Calculated properties

crystal	space group	case	functional	remark	result	experiment
CaCd5O6	P-62m	-	PBEsol+D3(BJ)	doubtful: it includes the strain energy of another functional's geometry	energy of formation -1.37 eV/atom	-
berlinite aluminum phosphate	P3_221	+6.75% shear strain between [0001] and [11-20]	HSE06@PBE	-	calculated band gap 7.32 eV	unstrained AlPO4 (phase not stated): optical gap = 8.1 eV
B2 aluminum antimonide	-	-	MACE-MPA-0 (machine-learned potential)	-	volume 22.1 Å³/atom	AlSb (F-43m): volume = 28.86 Å³/atom (diffraction)
cubic perovskite BaMoO3	Pm-3m	-1% biaxial strain in the (110) plane	PBEsol	-	density 7.295 g/cm³; mean distance to the nearest neighbour 2.160 Å; shortest distance from O to its first shell of neighbours 1.988 Å; longest distance from O to its first shell of neighbours 2.007 Å; strain normal to the (110) plane 0.884 %	unstrained BaMoO3 (perovskite type, Pm-3m): density = 7.079 g/cm³ (X-ray cell volume)
SiGe	R-3m	-	PBE	-	volume 22.1 Å³/atom	-
KLaMg2O4	P4/mmm	+1.5% biaxial strain in the (001) plane	PBEsol	-	calculated band gap 1.09 eV	-
CaCuFeF6	P-31c	-	PBE+U	-	volume 13.8 Å³/atom	-
HfZrN2	P-3m1	-0.75% uniaxial strain along [11-20]	r2SCAN	-	lattice constant a 3.159 Å; lattice constant c 10.92 Å; density 10.53 g/cm³; mean distance to the nearest neighbour 2.262 Å; shortest distance from N to its first shell of neighbours 2.250 Å; longest distance from N to its first shell of neighbours 2.301 Å	-
ZrSiC2	P6_3mc	-1.2% biaxial strain in the (0001) plane	PBEsol	-	volume 12.9 Å³/atom	-
Cs2MoZnF6	Fm-3m	-	PBE	-	energy of formation -2.29 eV/atom	-
Ag6CTe	P-6m2	-	LDA	-	calculated band gap 0.00 eV	-
Li2MnFeO4	I-4m2	+2% uniaxial strain along [110]	PBE	-	net moment 1.02 μB/atom	-
La2AsN2	I4/mmm	at 2 GPa	PBEsol	doubtful	density of states within about 0.2 eV of the Fermi level 0.861 states/eV per atom	-
GaAlP2	P-4m2	+2% biaxial strain in the (001) plane	PET-OMAD-S (machine-learned potential)	-	volume 20.7 Å³/atom	-
Li2NbPO6	R3	on the lattice of Li2NbAsO6	HSE06@PBE	-	calculated band gap 4.60 eV	-
W4Se3Te5	P3m1	-	HSE06@PBE	-	calculated band gap 1.05 eV	-
TaMo3CN	Cm	-	PBEsol	-	calculated band gap 0.00 eV	-
SrCaCu2O4	P4/mmm	-0.5% biaxial strain in the (001) plane	PBEsol	doubtful	mean in-plane stress, positive in tension -2.223 GPa	-
B2 PtTi	Pm-3m	-	EAM (force field)	doubtful: the cell is unstable against strain in DFT	shear modulus (Hill average) 27.62 GPa; Young's modulus (Hill average) 78.60 GPa; elastic constant C11 173.5 GPa; elastic constant C12 167.7 GPa; elastic constant C44 78.65 GPa	-
Mn2CoNi	Pmmm	+2% biaxial strain in the (001) plane, other dimensions held	AM05	-	density of states within about 0.4 eV of the Fermi level 1.339 states/eV per atom; largest spin moment on one atom 2.336 μB	-
Al2AsSb	P-4m2	-	PBE	without LO-TO splitting	top optical phonon 348 cm-1	-
Ni3Al4	C2/m	+2.25% shear strain between [001] and [010]	PBEsol	-	mean distance to the nearest neighbour 2.388 Å; shortest distance from Al to its first shell of neighbours 2.374 Å; longest distance from Al to its first shell of neighbours 2.497 Å	-
WNbS4	P-6m2	-	PBE+D3(BJ)	-	volume 18.0 Å³/atom	-
InSb (indium antimonide)	P6_3/mmc	-	PBEsol	-	volume 27.8 Å³/atom	InSb (F-43m): volume = 33.85 Å³/atom (diffraction)